Simulation summary

formula; space group; case; method; remark; result; observed
tetragonal FeO; P4_2/mmc, no. 131; -; PBEsol; not the ground state; "average DOS within approximately ±0.2 eV of the Fermi level 1.010 states/eV per atom; mean Fermi speed 1.563 10⁵ m/s; DOS spin polarization near E_F -70.74 %; largest local magnetic moment (spin contribution) 1.985 μB"; FeO (Fm-3m): ordered moment 4.03 μB (for Fe, for the composition Fe₀.₉₉O, at 8 K, by neutron diffraction, on a powder)
trigonal InGaAl6N8; P3m1, no. 156; -; PET-MAD-S 1.6 (machine-learned potential); -; volume 11.2 Å^3/atom; -
rhombohedral Li2Ga2S3Se; R3m, no. 160; -; r²SCAN+D3(BJ); -; "density ρ 3.386 g cm⁻³; nearest-neighbor distance averaged over all atoms 2.434 Å; length of lattice vector a 3.553 Å; c 44.19 Å; mean bond length between the Li site and its 4 nearest neighbours 2.521 Å"; -
monoclinic AlGaSb2O8; P2, no. 3; under biaxial strain of -0.5% in the (001) plane; r²SCAN+rVV10; -; calculated minimum direct energy gap 2.769 eV; -
orthorhombic SrAuSb; Amm2, no. 38; -; HSE06; -; average DOS within approximately ±0.4 eV of the Fermi level 0.167 states/eV per atom; -
monoclinic BiSbSiO5; Cm, no. 8; -; r2SCAN; -; "longitudinal wave velocity of the polycrystalline aggregate 4.387 km/s; aggregate shear-wave velocity V_S 2.404 km/s; Debye temperature (elastic) 332.8 K"; -
trigonal MgTiCu2Ga2; P-3m1, no. 164; at the lattice parameters of MgScCu2Ga2; WC+SOC; -; average DOS within approximately ±0.2 eV of the Fermi level 0.351 states/eV per atom; -
monoclinic Sb3AsS2Se4; Cm, no. 8; -; r²SCAN+D3(BJ); without LO-TO splitting; maximum zone-center phonon frequency (no LO-TO splitting) 244 cm⁻¹; -